[MS-PBEl] MoRuRhSi in I4/mmm, No. 139 (remark: doubtful: the cell and its end members may not have kept one structure): energy of mixing ΔE_mix (reference states: MoRu2Si and MoRh2Si, both in space group P4/mmm) = -30.24 meV atom⁻¹
[HSE06+BSE] rhombohedral lanthanum aluminium oxide in R-3c, No. 167: index of refraction at 589 nm (excitons included) = 2.152; vs expt.: refractive index = 2 (at 1240 nm, spectroscopic ellipsometry)
[SevenNet-0 (machine-learned potential)] MgY3C in Pm-3m, No. 221, +3% uniaxial strain along [110]: lowest zone-center optical phonon frequency (negative if imaginary) = 94.52 cm^-1
[r²SCAN+D3(BJ)] 1T-titanium(IV) selenide in P-3m1, No. 164, +1.2% uniaxial strain along [11-20]: density of states within about 0.2 eV of the Fermi energy = 0.225 states/eV per atom, average Fermi velocity = 3.135 10⁵ m/s, strain-induced change in total energy = 1.124 meV atom⁻¹, uniaxial stress (tension positive) = 1.317 GPa
[RPA@r²SCAN] VMo2 in I4/mmm, No. 139: formation energy = -0.1 eV per atom
[r2SCAN] carbon in R-3m, No. 166, +3.6% uniaxial strain along [0001]: computed bandgap = 0.0 eV; vs expt.: unstrained C (diamond II, Fd-3m): band gap = 5.47 eV
[B1WC] wurtzite MgTe in P63mc: volume per atom = 33 Å^3/atom; vs expt.: volume = 33.00 Å³/atom (diffraction)
[PBEsol] Mg4HgO5 in I4/m, No. 87 (remark: doubtful): directionally averaged hole effective mass (harmonic mean) = 1.824 m_0